Computed values

* OsBe in Pm3̄m, #221: r2SCAN formation energy 0.0 eV per atom
* RbAgBr₃ in I4/mmm, #139: HSE06 theoretical band gap 0.0 eV
* Lu₂O₃ in Pmma, #51: PBE net magnetic moment 0.0 μB per atom
* ScNi in Cmcm, #63, (010) surface, NM calculation: r2SCAN surface energy 1.2 J/m²
* Pb₃HgBr₆ in P2₁/m, #11: r2SCAN theoretical least direct gap 2.78 eV
* perovskite YRuO₃: r2SCAN density 6.91 g/cm³, energy above competing phases 73 meV/atom, cohesive energy 6.23 eV/atom
* Na₂BaSnS₄ in I4̄2d, #122: HSE06 theoretical least direct gap 2.90 eV [experiment: band gap 3.27 eV (powder)]
* Mn₃Co₄SiC in Pmmm, #47: r2SCAN theoretical band gap 0.0 eV
* CaNiGe in Pnma, #62: r2SCAN net magnetic moment 0.0 μB per atom
* RbMnN2 in Fd-3m: PBE density 4.32 g/cm³, energy above competing phases -114 meV/atom, cohesive energy 4.11 eV/atom, states at Fermi level 0.46 per eV per atom
* Mn₂(CN₂)N in R3̄m, #166, (112̄0) surface: r2SCAN work function 4.2 eV
* MnO(OH) in C2/c, #15: r2SCAN+U density 3.67 g/cm³ [experiment: MnO(OH) (manganite (γ), P21/c): density 4.3 g/cm³]
* Fe₂O₃ in R3̄, #148: r2SCAN volume 10 Å³ per atom [experiment: Fe2O3 (R-3c): volume 10.06 Å³/atom (diffraction)]
* LuF₃ in R3̄c, #167: r2SCAN+rVV10 volume 16 Å³ per atom
* AuAsO₄ in C2/c, #15: r2SCAN density 6.06 g/cm³, energy above competing phases -45 meV/atom, cohesive energy 3.75 eV/atom
* HgPdV2S4 in C2/m: PBEsol net magnetic moment 0.0 μB per atom
* Rb₄Tl₄CaO₅ in C2/m, #12: r2SCAN+rVV10 formation energy -1.3 eV per atom
* ZrPd₂Si₂ in I4/mmm, #139, (103) surface: r2SCAN surface energy 1.4 J/m²
* ZnNiF₅ in C2/c, #15: r2SCAN+U largest atomic moment 0.97 μB, magnetisation 0.00 T, lead of parallel spins over the best other order -24 meV per magnetic atom
* RbCuSb2Se2S2 in Cmcm: r2SCAN+rVV10 formation energy -0.5 eV per atom
* CoO₂ in R3̄m, #166: r2SCAN+U+rVV10 largest atomic moment 1.04 μB, magnetisation 0.00 T, lead of parallel spins over the best other order -19 meV per magnetic atom
* Ba₂MnO₃ in C2/c, #15: r2SCAN+U volume 18 Å³ per atom [experiment: Ba2MnO3 (Cc): volume 17.88 Å³/atom (diffraction)]
* CuGaSnSe₄ in I4̄, #82: r2SCAN+rVV10 theoretical band gap 0.8 eV [experiment: CuGaSnSe4 (tetragonal): band gap 1.42 eV]
* Rb₃Fe₂Cl₉ in P3̄m1, #164: r2SCAN+U formation energy -1.6 eV per atom